First-principles data

DFT (r2SCAN) run on Nb2AgSe4 [P3m1, No. 156] finished: K_0 = 43 GPa
BEEF-vdW, on RPBE's structures run on Ir2Zr2Ca [I4/mmm, No. 139], (001) surface, slab: large finished: H adsorption energy (BEEF-vdW) = -0.72 eV
RPA, on RPBE's structures run on RhHo2Ge2 [C2/m, No. 12], (001) surface finished: adsorption energy of OH in the random phase approximation = -1.97 eV, O adsorption energy (RPA) = -1.96 eV, RPA adsorption energy of O relative to that of OH = 0.01 eV
DFT (r2SCAN) run on TmAgMo2O8 [P4/nnc], (100) surface finished: surface energy σ = 0.4 J m⁻²
r2SCAN+rVV10 run on CuAg2SbSe4 [I-4, No. 82] finished: formation energy = -0.2 eV/atom
DFT (r2SCAN) run on Ta5Mo4Co [P4/mmm] finished: shear modulus = 78 GPa, tensile modulus = 211 GPa
DFT (r2SCAN) run on Mn11Ge8 [Pnma] finished: K_0 = 80 GPa
DFT (r2SCAN) run on BaCuScTe3 [Cmcm] finished: D_calc = 5.88 g/cc, E_compound − E_competing phases = -23 meV atom⁻¹, cohesive energy of the solid = 4.16 eV/atom
DFT (r2SCAN) run on C15 HfFe2 [Fd-3m], (100) surface finished: electron work function = 3.9 eV
GW (G0W0@r2SCAN) run on SnZrO4 [P2/c, No. 13], start: r²SCAN finished: calculated E_g = 5.7 eV
DFT (r2SCAN) run on ordered LiMg0.5Zn0.5 [F-43m, No. 216] finished: D_calc = 2.50 g/cc, E_compound − E_competing phases = 15 meV atom⁻¹, cohesive energy of the solid = 1.70 eV/atom, density of states at the Fermi level = 0.35 per eV per atom
r2SCAN+rVV10 run on CuCeRbTe4 [P4/nmm, No. 129], (001) surface finished: surface energy σ = 0.4 J m⁻²
DFT (r2SCAN) run on alpha-niobium dioxide finished: depth of the electron polaron state below the conduction band minimum = 0.42 eV, energy gain on self-trapping of an excess electron = 0.05 eV, energy gain from electron self-localization on a metal or metalloid atom = 0.05 eV
DFT (r2SCAN) run on Nb3Nd2Si4 [P21/c, No. 14] finished: volume = 19 Å3/atom
DFT (r2SCAN) run on Al23B50 [P-1] finished: volume = 9 Å3/atom
r2SCAN+rVV10 run on Hg12Sn [Im-3] finished: D_calc = 13.01 g/cc, cohesive energy of the solid = 0.92 eV/atom, density of states at the Fermi level = 0.21 per eV per atom
DFT (r2SCAN) run on CoFe4Ge2 [R-3m, No. 166], (0001) surface finished: non-dissociative NH3 adsorption energy with the r2SCAN functional = -0.92 eV
DFT (r2SCAN) run on TaZr5Si4 [P4/m, No. 83], (110) surface finished: electron work function = 4.0 eV
r2SCAN+rVV10 run on AlCdSbTe [R3m, No. 160] finished: volume = 33 Å3/atom
hybrid DFT (HSE06) run on spinel cadmium gallate finished: calculated min. direct gap = 3.55 eV [expt.: band gap = 3.5 eV (powder, diffuse reflectance)]
DFT (r2SCAN) run on Au6Pd [R-3m, No. 166], (11-20) surface finished: surface energy σ = 1.0 J m⁻²
DFT (r2SCAN) run on GaAu3Li [P21/m, No. 11] finished: net magnetization = 0.0 μ_B/atom
DFT (r2SCAN) run on Mn3Ge5 [P-4n2, No. 118] finished: formation energy = 0.0 eV/atom
DFT (r2SCAN) run on W7Mo [R-3m] finished: Wulff shape elongation = 1, equilibrium morphology flatness = 1, mean surface energy of the equilibrium morphology = 3.59 J m⁻², ΔE_f (5 nm particle) = 0.440 eV/atom, sphericity of the equilibrium crystal shape = 0.96
DFT (r2SCAN) run on Ni5GeSe2 [I4/mmm, No. 139] (remark: the magnetic order is undecided) finished: largest local moment = 0.29 μ_B, saturation magnetisation μ_0M_s = 0.00 T, magnitude of the spin polarization at the Fermi level = 0.00 %, energy of the lowest non-ferromagnetic order relative to the ferromagnetic state = -3 meV per magnetic atom
HSE06+D3 run on Ga2GeS [I-42d, No. 122] finished: calculated min. direct gap = 1.75 eV, calculated E_g (with SOC) = 1.72 eV, D_calc = 4.72 g/cc, E_compound − E_competing phases = 32 meV atom⁻¹
DFT (r2SCAN) run on MgSbO3 [R3, No. 146] finished: formation energy = -2.0 eV/atom
DFT (r2SCAN) run on Zn24Ca7GeO32 [P1, No. 1], (001) surface finished: surface energy σ = 0.7 J m⁻²
G0W0 with spin-orbit coupling run on ordered W0.5Mo0.5O3 [Amm2, No. 38] finished: calculated E_g = 2.9 eV
DFT (LDA) run on Ti4CdN3 [P63/mmc, No. 194] finished: volume = 11 Å3/atom
DFT (r2SCAN) run on HfS2 (hafnium disulfide) [Fd-3m, No. 227] finished: calculated E_g = 0.9 eV [expt.: HfS2 (1T octahedral layered, P-3m1): band gap = 1.96 eV]
DFT (r2SCAN) run on Hf5Ge3 [P63/mcm, No. 193], (0001) surface finished: surface energy σ = 1.9 J m⁻²